First-principles data

According to HSE06, AgCuGa2O4 in P-6m2 has a volume of 11.5 Å³/atom.
At the HSE06 level, Ba₂V₂Se₂OF₂ in I4/mmm (uniaxial strain ε = -0.75% along [100]) (remark: not the ground state) shows a volume of 19.4 Å³/atom.
At the Stillinger-Weber (force field) level, Cd₂Zn₃S₂Se₃ in Imm2 ((001) plane strained biaxially by +1%) shows a volume of 23.6 Å³/atom.
At the r²SCAN level, Sc4P3N in Pm-3m shows a volume of 17.1 Å³/atom.
According to PBEsol, Nb₂Ni₃RhAl₆ intermetallic in I4mm (pressurized to 20 GPa) has a volume of 12.3 Å³/atom.
At the GFN1-xTB (tight binding) level, beta-Sn shows a volume of 22.3 Å³/atom. In the lab, it shows a volume of 27.06 Å³/atom (298 K, diffraction).
According to OFR2, TaGeAs in P3212 has a volume of 16.2 Å³/atom.
At the r²SCAN level, the potassium palladium platinum hydride K₄PdPtH₄ in Cmmm shows a volume of 20.5 Å³/atom.
According to r²SCAN+rVV10, InSbS₃ in Pmn2₁ has a volume of 24.6 Å³/atom.
According to r²SCAN, PbSn₄SeTe₄ in I4mm has a volume of 32.3 Å³/atom.
At the PBEsol level, ScZr₄Cd intermetallic in Cmmm shows a volume of 21.8 Å³/atom.
According to HSE06, low-pressure Mg₃BN₃ (pressurized to 12 GPa) has a volume of 11.3 Å³/atom. When Mg3BN3 (P63/mmc) at ambient pressure is measured, the volume is 12.46 Å³/atom (diffraction).